DFT results

Formula; Symmetry; Case; Theory; Remark; Calculated smallest direct gap [eV]; observed
HfSeTe; -; two-dimensional crystal; DFT-PBE; -; 0.760; -
Zr3SiO8; Cmmm; -; DFT-HSE06; -; 4.143; -
Na2TaNbO6; P4/mmm; -; HSE06@PBE; -; 3.889; -
CsKO; F-43m; -; PBE0; -; 4.533; -
Zn2PI; R3m, no. 160; at 0.5 GPa; HSE06@PBE; -; 1.839; -
SiV2MoO10; -; sheet, +0.75% uniaxial strain in its plane, at right angles to a shortest lattice vector; DFT-PBEsol; -; 1.967; -
CdHg2Zn2S5; Imm2, no. 44; -; DFT-PBEsol; -; 0.712; -
SnPt2SSe5; -; two-dimensional crystal, +1% uniaxial strain in its plane, at right angles to a shortest lattice vector; DFT-PBE; -; 1.237; -
Si5Ge3; P-43m; +2.4% biaxial strain in the (111) plane, other dimensions held; PBE0@PBE; -; 1.587; -
WMoSe4; Pmmn, no. 59; -; HSEsol; -; 1.595; WMoSe4 (alloy, P63/mmc): smallest direct gap = 1.6 eV (80 K, reflectance)
SnSe2O6; Pa-3, no. 205; -; HSE06@PBE; -; 4.732; -
InBPSb; R3m, no. 160; -; DFT-PBEsol; -; 0.509; -
GeSiO4; Cmmm; at 8 GPa; HSE06@PBE; -; 5.070; -
ε-InSe; P-6m2; -2.4% biaxial strain in the (0001) plane, other dimensions held; HSE06@PBE; -; 1.274; unstrained InSe (P-6m2): band gap = 1.31 eV (4 K, near-band-edge photoluminescence peak)
MgZnSiGeO6; R3; -0.5% uniaxial strain along [0001]; RPBE; -; 3.619; -
Ga2AsP; Cm, no. 8; -1% uniaxial strain along [001]; DFT-PBEsol; -; 0.849; GaP0.5As0.5 (alloy, F-43m): smallest direct gap = 2.04 eV (polycrystal, 1e+17 carriers per cm³, 300 K, electroreflectance)
Zn2AsBr; P2, no. 3; -; HSE06@PBE; -; 1.216; -
NaSb; P21/c, no. 14; -; DFT-r2SCAN; -; 0.885; band gap = 0.82 eV
SrIBr; P4/nmm, no. 129; at 0.5 GPa; HSE06+D3(BJ); -; 4.210; SrIBr (Pnma) at ambient pressure: optical gap = 5.7 eV (78 K)
Hg3Cd4SeTe6; Cm, no. 8; -; DFT-PBE; doubtful: the gap is so narrow that the bands may be crossed or inverted; 0.035; -
Sn3S4Se2; Cm; -2.25% biaxial strain in the (001) plane; HSE06@PBE; -; 1.614; -
rock-salt RbBr; Fm-3m; -1% biaxial strain in the (001) plane; PBE+D3(BJ); -; 4.481; unstrained RbBr (Fm-3m): band gap = 7.7 eV (single crystal)
LiAg3I4; C2/m, no. 12; -; DFT-HSE06; -; 2.474; -
monoclinic H2CdO2; -; +2% uniaxial strain along [100]; DFT (LDA); -; 1.605; -